Calculated properties

Crystal  Symmetry  System  Functional  Remark  Result  experiment
rock-salt indium mononitride  Fm$\bar{3}$m  +1.5% uniaxial strain parallel to [001]  DFT (LDA)  without LO-TO splitting  highest optical phonon frequency at Γ 297 cm⁻¹  InN (F-43m): highest zone-centre phonon 457 cm⁻¹ (film, Raman scattering)
Ti2CN  P4/mmm  -  SevenNet-l3i5 (machine-learned potential)  -  E$_{f}$ -1.38 eV per atom  -
L10 NiPt  P4/mmm  -  DFT-PBEsol  -  electronic density of states near the Fermi level (within about 0.2 eV) 1.470 states/eV per atom; ⟨v$_{F}$⟩ 3.172 10⁵ m/s; spin polarization ratio near the Fermi energy -46.72 %; largest local magnetic moment (spin contribution) 0.713 μ_B  Ni0.5Pt0.5 (alloy, Fm-3m): ordered moment 0.28 μB (for Ni, magnetic diffuse neutron scattering)
trigonal C$_{3}$Ge$_{2}$PbSi$_{4}$  P3m1  -  MACE-MPA-0 (machine-learned potential)  -  bulk modulus K 74 GPa  -
tetragonal ordered Cd$_{0.5}$Zn$_{0.5}$SnO$_{2}$  P4mm  -  r2SCAN+rVV10  -  calculated electronic band gap 1.15 eV  -
Sb2Fe2P3Cl3  Pmm2  -  DFT-PBE  -  magnetic moment per atom 0.44 μB/atom  -
ordered ZrSnS$_{0.5}$Se$_{3.5}$  -  freestanding sheet  DFT-PBEsol  -  a-axis length 7.401 Å; lattice parameter b 13.29 Å; nearest-neighbor distance averaged over all atoms 2.635 Å; separation of the outermost nuclei along the surface normal 3.254 Å; distance from sulfur to the closest atom in its first coordination shell 2.519 Å; maximum first-shell bond length around sulfur 2.598 Å  -
hexagonal CrN$_{2}$Zr  P$\bar{6}$m2  -  DFT-PBEsol  without LO-TO splitting  highest optical phonon frequency at Γ 628 cm⁻¹  -
trigonal HfSSe  P3m1  -  PBE+D3(BJ)  -  G$_{H}$ 27.28 GPa; isotropic Young's modulus in the Voigt–Reuss–Hill (VRH) scheme 66.08 GPa; elastic modulus C$_{11}$ 132.8 GPa; elastic modulus C$_{12}$ 25.58 GPa; elastic modulus C$_{13}$ 8.55 GPa  -
rhombohedral scandium orthoaluminate  R32  -  rigid-ion Morse (force field)  -  G$_{H}$ 105.8 GPa; isotropic Young's modulus in the Voigt–Reuss–Hill (VRH) scheme 276.4 GPa; elastic modulus C$_{11}$ 390.0 GPa; elastic modulus C$_{12}$ 181.2 GPa; elastic modulus C$_{13}$ 154.9 GPa; elastic modulus C$_{33}$ 375.3 GPa  ScAlO3 (perovskite, Pnma): shear modulus 140 GPa (isotropic aggregate)
trigonal Br$_{2}$ClCuLi$_{2}$  P3m1  -  DFT-HSE06  -  calculated electronic band gap 4.04 eV  -
trigonal CHf$_{2}$NTi$_{4}$  P$\bar{3}$m1  keeping the Ti$_{4}$V$_{2}$CN lattice  DFT-r2SCAN  -  calculated electronic band gap 0.00 eV  -